## tetragonal ordered W₀.₅Mo₀.₅O₃ (P4/mmm), at 10 GPa
SevenNet-0 (machine-learned potential) results
mean atomic volume: 14 Å^3/atom

## cubic scandium(III) nitride (Fm3̄m), -2% uniaxial strain along [111]
LDA results
mean atomic volume: 11 Å^3/atom
measured: unstrained ScN (Fm-3m): volume 11.46 Å³/atom (diffraction)

## rhombohedral ScBi₂FeO₆ (R3), +1% biaxial strain in the (0001) plane
SevenNet-0 (machine-learned potential) results
mean atomic volume: 14 Å^3/atom

## Ni2TlGaO5 (Cmcm)
PBE+U results
mean atomic volume: 13 Å^3/atom

## tetragonal Sr₂HfRuO₆ (P4/mbm), -2% biaxial strain in the (001) plane
r2SCAN results
mean atomic volume: 12 Å^3/atom

## orthorhombic TiPdSi₂ (Pmc2₁), -1.2% uniaxial strain along [001]
SevenNet-l3i5 (machine-learned potential) results
remark: doubtful: it relaxed to a cell whose proportions differ from the given one's by over 8%
mean atomic volume: 15 Å^3/atom

## cubic ordered Mg₀.₅Cd₀.₅Ga₂O₄ (F4̄3m), +2% biaxial strain in the (001) plane
PBE results
mean atomic volume: 12 Å^3/atom

## orthorhombic ordered Sn₀.₁₂₅Si₀.₃₇₅Ge₀.₅ (Amm2), at 2 GPa
PBE results
mean atomic volume: 23 Å^3/atom

## rhombohedral Li₂HfMoO₆ (R3), +1.6% biaxial strain in the (0001) plane
PBEsol results
mean atomic volume: 11 Å^3/atom

## cubic tin(IV) oxide (Fd3̄m)
PBE results
mean atomic volume: 30 Å^3/atom
measured: SnO2 (P42/mnm): volume 11.92 Å³/atom (diffraction)

## Co3AuP6 (R-3m)
PBE results
mean atomic volume: 14 Å^3/atom

## monoclinic GeSn₂S₃Se₃ (Cm)
optB88-vdW results
mean atomic volume: 24 Å^3/atom

## InGa2SbBi2 (P3m1)
r2SCAN results
mean atomic volume: 33 Å^3/atom

## cubic PbSnHfTiO₆ (F4̄3m)
PBEsol results
mean atomic volume: 13 Å^3/atom

## tetragonal Ba₂SnVO₆ (P4/mmm)
PET-OMat-S (machine-learned potential) results
mean atomic volume: 14 Å^3/atom

## willemite-II trisilicon tetranitride, +2.4% uniaxial strain along [001]
PET-MAD-S 1.6+D3(BJ) (machine-learned potential) results
mean atomic volume: 10 Å^3/atom
measured: unstrained Si3N4 (P63/m): volume 10.40 Å³/atom (295 K, diffraction)

## monoclinic disilver carbonate (P2₁/m)
r2SCAN results
mean atomic volume: 13 Å^3/atom
measured: volume 12.57 Å³/atom (diffraction)

## hexagonal CoSb₆Se₂ (P6̄2m)
r2SCAN results
mean atomic volume: 25 Å^3/atom

## hexagonal Nb₃Te₄ (P6₃/m), -1% uniaxial strain along [1-100]
PBE results
mean atomic volume: 26 Å^3/atom
measured: unstrained Nb3Te4 (P63/m): volume 25.69 Å³/atom (diffraction)

## tetragonal Na₅Sr₂Bi₃ (I4/mmm)
r2SCAN results
mean atomic volume: 35 Å^3/atom

## monoclinic Mg₂CdCaS₄ (Cm)
SevenNet-0 (machine-learned potential) results
mean atomic volume: 26 Å^3/atom

## trigonal NbWSSe₃ (P3m1)
PBE+D3(BJ) results
mean atomic volume: 20 Å^3/atom

## tetragonal Sr₃Hf₂ZrO₉ (P4/mmm)
SevenNet-0 (machine-learned potential) results
mean atomic volume: 14 Å^3/atom

## antiperovskite La₃AlC
PBE results
mean atomic volume: 28 Å^3/atom

## tetragonal BaPbSn₂O₆ (P4/mmm)
r2SCAN results
mean atomic volume: 14 Å^3/atom

## trigonal ordered W₀.₅Mo₀.₅S₁.₇₅Te₀.₂₅ (P3m1), +0.75% biaxial strain in the (0001) plane
PET-OMAD-S+D3(BJ) (machine-learned potential) results
mean atomic volume: 17 Å^3/atom

## monoclinic ScGa₂AlO₆ (Cm), +3% biaxial strain in the (001) plane
LDA results
mean atomic volume: 11 Å^3/atom

## trigonal ordered Hg₀.₂₅Zn₀.₇₅Se₀.₅Te₀.₅ (P3m1), +3% biaxial strain in the (0001) plane
Stillinger-Weber (force field) results
mean atomic volume: 27 Å^3/atom

## triclinic Na₄TeO₅ (P1̄), at 16 GPa
PET-OMat-S+D3(BJ) (machine-learned potential) results
mean atomic volume: 10 Å^3/atom
measured: Na4TeO5 (P-1) at ambient pressure: volume 11.88 Å³/atom (diffraction)

## Ge2SiN4 (Cc), -3% biaxial strain in the (010) plane
PBEsol results
mean atomic volume: 10 Å^3/atom

## MoP (P-6m2), at 4.5 GPa
r²SCAN+rVV10 results
mean atomic volume: 14 Å^3/atom
measured: MoP (P-6m2) at ambient pressure: volume 14.35 Å³/atom (diffraction)

## Hf2ZrTi2N5 (Cm), +2.4% biaxial strain in the (010) plane
PBE results
mean atomic volume: 11 Å^3/atom